rhombohedral YBO3 (yttrium orthoborate) (space group #155) / r²SCAN+rVV10 / atomic volume 11.9 Å3/atom [lab value: YBO3 (Cmcm): volume = 10.89 Å³/atom (diffraction)]
tetragonal titanium selenide (Ti3Se) (space group #82) / DFT-PBEsol / atomic volume 15.8 Å3/atom
monoclinic manganese beryllium boride (Mn2BeB7) (space group #6) / DFT-r2SCAN / atomic volume 7.4 Å3/atom
monoclinic yttrium copper oxide (Y3Cu3O8) (space group #4) / r²SCAN+U / atomic volume 13.4 Å3/atom
orthorhombic Au3Hg intermetallic (space group #51) / DFT-r2SCAN / atomic volume 20.2 Å3/atom
monoclinic indium sulfide (In3S4) (space group #12) / DFT-r2SCAN / atomic volume 22.8 Å3/atom [lab value: In3S4 (Fd-3m): volume = 22.02 Å³/atom (diffraction)]
tetragonal CdZn3Si4As8 (space group #81) / r²SCANh / atomic volume 22.0 Å3/atom
orthorhombic Rb3Ba4AgHf2Zr2Nb4O24 (space group #35) / DFT-r2SCAN / atomic volume 13.9 Å3/atom